corundum-type Mg₄Ta₂O₉, +1.5% (0001) biaxial strain, out-of-plane dimension fixed by DFT (r2SCAN) → theoretical minimum direct band gap 4.683 eV
Cd1 Mg2 S4 Zn1 (P3m1, no. 156), P3m1 ordering, 40% unlike pairs by B3PW91 (remark: doubtful: it includes the strain energy of another functional's geometry) → energy relative to the P3m1 ordering with 20% unlike pairs -0.587 meV atom⁻¹
Bi2 Fe1 Nb6 (P6̄2m, no. 189) by hybrid DFT (HSE06) → DOS within ~0.2 eV of EF 0.555 states/eV per atom
Cu2ZnO3 (P-3m1) by hybrid DFT (HSE06) → theoretical energy gap 0.00 eV
Fe2 Ta3 W1 (P4/mmm, no. 123) by PBEsol+DMFT → maximum PM-phase persistent d-shell moment 0.627 μB, instantaneous d-shell moment (maximum over sites) 1.807 μB, quasiparticle mass renormalisation 1.661
Mg1 Nb6 Pd3 (Amm2, no. 38) by r²SCAN+SOC → DOS within ~0.2 eV of EF 0.736 states/eV per atom
Al2 Cu4 Ni1 Ti1 (Pmmm, no. 47), (010) in-plane biaxial strain of -1% by SevenNet-0 (machine-learned potential) (remark: doubtful: it relaxed to a cell whose proportions differ from the given one's by over 8%) → volume per atom 12.7 Å³ per atom
AuCd-type MoPt by DFT (r2SCAN) → lattice parameter a 4.476 Å, b-axis lattice constant 2.729 Å, cell parameter along the c axis 4.954 Å, D_calc 15.97 g/cm^3, mean NN distance 2.729 Å, distance from platinum to the closest atom in its first coordination shell 2.729 Å; vs experiment: a = 4.475, b = 2.729, c = 4.914 Å (on the paper's own axes); MoPt (phase not stated): density 15.7 g/cm³ (approximate)
Cu2AuIn4 (C2/m) by hybrid DFT (HSE06) → theoretical energy gap 0.00 eV
Al2 U1 (Fd3̄m, no. 227) by TM → net magnetization 0.84 μB per atom
Co2 Ga1 Ni1 (P4/mmm, no. 123) by WC → net magnetization 0.74 μB per atom
Mn1 Ni1 Pt1 Sn1 (F4̄3m, no. 216), under 4 GPa pressure by DFT-PBEsol → DOS within ~0.2 eV of EF 0.588 states/eV per atom, mean Fermi velocity ⟨vF⟩ 5.018 10⁵ m/s, spin polarisation near the Fermi level -26.18 %, maximum site-projected spin moment 3.620 μB
C1 Te2 (P4₂/mnm, no. 136), under 0.5 GPa pressure by DFT (LDA) → volume per atom 29.1 Å³ per atom
O4 S1 Te1 (C2/c, no. 15) by HSE06+D3 → distance from sulfur to the closest atom in its first coordination shell 1.426 Å, maximum distance from S to its first-shell neighbors 1.426 Å
Au6 Ni1 Pd1 (I4/mmm, no. 139) by PET-OMat-S (machine-learned potential) → bulk elastic modulus 144 GPa
O3 Pb1 Pt1 (Cmcm, no. 63), at the lattice parameters of BaPtO₃ by LMBJ → orientationally averaged effective hole mass (harmonic average) 1.000 m0